Calculated properties

According to EV93, NbW$_4$Mo (Cmm2, No. 35) has a calculated bandgap of 0.0 eV.
At the HSE level, the (11-20) surface of MgLaPt4Al2 (R-3m) (6.4 Å film) shows a calculated bandgap of 0.0 eV.
According to r2SCAN+SOC, the SrSn$_4$ (110) surface (Cmcm, No. 63) (d$_{slab}$ = 4.6 Å) has a calculated bandgap of 0.0 eV. Experiment gives bulk SrSn4 (Cmcm) a band gap of 0 eV (a metal, no gap).
According to HSE03, the Ag$_3$MnF$_7$ (010) surface (Cm, No. 8) (d$_{slab}$ = 10.6 Å) has a calculated bandgap of 2.1 eV.
At the AM05 level, Au$_3$CuGa$_2$ (Pmmn, No. 59) shows a calculated bandgap of 0.0 eV.
At the GGA-PBEsol level, Co$_4$Zn (I4/m, No. 87) shows a calculated bandgap of 0.0 eV.
According to HSE, the (100) surface of MgAg2Cu (I-4m2) (9.8 Å film) has a calculated bandgap of 0.0 eV.
At the HISS+SOC level, Ba$_2$HgPSb (P2$_1$/m, No. 11) shows a calculated bandgap of 0.8 eV.
At the HSE level, the (10-11) surface of V2Pd2C (R-3m) (9.8 Å film) shows a calculated bandgap of 0.0 eV.
At the HSE level, CaMgV4O10 (Amm2) shows a calculated bandgap of 3.3 eV.
According to HSE, Rh$_3$Mg$_2$Ga (P4/mmm, No. 123) has a calculated bandgap of 0.0 eV.
According to rev-vdW-DF2, the V$_3$SiC (001) surface (Pnma, No. 62) (d$_{slab}$ = 5.6 Å) has a calculated bandgap of 0.0 eV.